{"formula": "ordered K0.25Rb0.75ClF", "sg": "Amm2, #38", "xc": "SevenNet-l3i5 (machine-learned potential)", "transverse acoustic velocity vT in polycrystalline form [km s⁻¹]": 1.545, "Debye temperature from elastic constants [K]": 174.8}
{"formula": "ZnPtSc", "sg": "I4mm, #107", "xc": "r2SCAN meta-GGA", "V/N [Å³/atom]": 17}
{"formula": "ordered K0.5Li0.5TaO3", "sg": "Fm-3m, #225", "xc": "BLYP", "remark": "doubtful", "electron effective mass [m₀]": 0.43}
{"formula": "Ge2O3", "sg": "R-3, #148", "xc": "r2SCAN meta-GGA", "orientationally averaged effective hole mass (harmonic average) [m₀]": 0.684}
{"formula": "In3Cu4Au", "sg": "Pmm2, #25", "xc": "optB86b-vdW", "remark": "doubtful: it includes the strain energy of another functional's geometry", "E_form [eV per atom]": 0.1}
{"formula": "Pb4SnSe2Te3", "sg": "R3m", "xc": "HISS", "V/N [Å³/atom]": 32}
{"formula": "Cu3Au-type Pt3V", "xc": "PET-OMat-S (machine-learned potential)", "V/N [Å³/atom]": 15, "lab value": "volume 14.49 Å³/atom (diffraction)"}
{"formula": "LaRb3Cl6", "sg": "R-3, #148", "xc": "r2SCAN+D3(BJ)-ATM", "calculated energy gap [eV]": 5.5}
{"formula": "AsSeCl", "sg": "C2/m", "xc": "rVV10", "bulk modulus B [GPa]": 28}
{"formula": "CuMgP", "sg": "P63mc, #186", "xc": "DFT (PBEsol)", "V/N [Å³/atom]": 15}
{"formula": "Ru3V5", "sg": "Cmmm, #65", "xc": "r2SCAN meta-GGA", "E_form [eV per atom]": -0.4}
{"formula": "cubic indium(III) nitride", "xc": "HSE06 hybrid DFT", "V/N [Å³/atom]": 15, "lab value": "InN (P63mc): volume 15.39 Å³/atom (diffraction)"}
{"formula": "TaAgGe2", "sg": "P4/nmm", "xc": "r2SCAN+SOC", "density of states within about 0.2 eV of the Fermi energy [states/eV per atom]": 0.287}
{"formula": "4H-zinc sulphide", "case": "+4.5% shear, axes [1-100] and [11-20]", "xc": "optB88-vdW", "calculated energy gap [eV]": 1.9, "lab value": "unstrained ZnS (4H, P63mc): band gap 3.85 eV"}
{"formula": "PtPd3S8", "sg": "P-3m1, #164", "xc": "SCAN+rVV10", "E_form [eV per atom]": -0.4}
{"formula": "TiSnSiGeO7", "sg": "P1, #1", "case": "with the lattice vectors of SnHfSiGeO7", "xc": "r2SCAN meta-GGA", "wavenumber of the lowest-lying optical phonon at the Brillouin zone centre (negative if imaginary) [cm⁻¹]": 78.72}
{"formula": "CoCd4", "sg": "I4/m, #87", "xc": "DFT (PBEsol)", "remark": "without LO-TO splitting", "highest optical phonon frequency at Γ [cm⁻¹]": 204}
{"formula": "VTa3Nb2", "sg": "R-3m, #166", "xc": "r2SCAN+D3(BJ)-ATM", "V/N [Å³/atom]": 18}
{"formula": "AgCs2As", "sg": "Cmcm, #63", "case": "+4.5% equibiaxial strain in (001)", "xc": "r2SCAN meta-GGA", "d_max from Ag to its first coordination shell [Å]": 2.554, "lattice strain perpendicular to the (001) planes [%]": -3.705}
{"formula": "InKTe2", "sg": "I-4m2, #119", "xc": "rev-vdW-DF2", "V/N [Å³/atom]": 36, "lab value": "InKTe2 (I4/mcm): volume 33.78 Å³/atom (296 K, diffraction)"}
{"formula": "ZnCu2SiS2Te2", "sg": "C2, #5", "case": "-1.5% equibiaxial strain in (001)", "xc": "r2SCAN+D4+SOC", "V/N [Å³/atom]": 21}
{"formula": "Sn4MgSe5", "sg": "R-3m, #166", "xc": "DFT (PBEsol)", "E_form [eV per atom]": -0.6}
{"formula": "MgSnZn2Te4", "sg": "C2/m", "case": "on the lattice of CdSnZn2Te4", "xc": "r2SCAN meta-GGA", "remark": "without LO-TO splitting", "highest optical phonon frequency at Γ [cm⁻¹]": 197}
{"formula": "Cu3Ru2", "sg": "I4/mmm, #139", "xc": "DFT (PBEsol)", "intrinsic resistivity at 300 K [μΩ cm]": 21}
{"formula": "SrRbSb", "sg": "P4/nmm, #129", "xc": "HSE06 hybrid DFT", "E_form [eV per atom]": -0.9}
{"formula": "Al2NP", "sg": "R3m", "xc": "vdW-DF-C09", "c44 [GPa]": 49.68, "Hill-averaged Poisson ratio": 0.284, "empirical-model Hv [GPa]": 8.347, "isotropic aggregate VP [km s⁻¹]": 8.259, "transverse acoustic velocity vT in polycrystalline form [km s⁻¹]": 4.539, "Debye temperature from elastic constants [K]": 606.6}
{"formula": "HfSnK2Te2Se2", "sg": "P2/m, #10", "xc": "mBEEF", "E_form [eV per atom]": -1.0}
{"formula": "ordered Ta0.5Nb0.5Mo4", "sg": "Cmmm, #65", "xc": "vdW-DF3-opt1", "E_form [eV per atom]": -0.1}
{"formula": "ZnCd2HgS3Se", "sg": "Pm", "xc": "HSE06 hybrid DFT", "calculated energy gap [eV]": 1.4}
{"formula": "Zr2HfSiC4", "sg": "P3m1, #156", "case": "-1.5% equibiaxial strain in (11-20)", "xc": "r2SCAN meta-GGA", "remark": "doubtful", "mean clamped-ion dielectric constant": 12.53, "static refractive index n(0) averaged over directions": 3.539}
{"formula": "Ni4PtMn", "sg": "Cmmm, #65", "case": "uniaxially strained by -1.5% along [100]", "xc": "r2SCAN meta-GGA", "d_max from Pt to its first coordination shell [Å]": 2.615, "average strain perpendicular to the loading direction [%]": 0.563}
{"formula": "2H-WTe2", "sg": "P63/mmc", "case": "-1.6% uniaxial strain along [0001]", "xc": "vdW-DF-cx", "calculated energy gap [eV]": 0.7, "lab value": "WTe2 (1T', 6-layer polytype): band gap 0.06 eV (quantum spin Hall monolayer on bilayer graphene/6H-SiC, ARPES)"}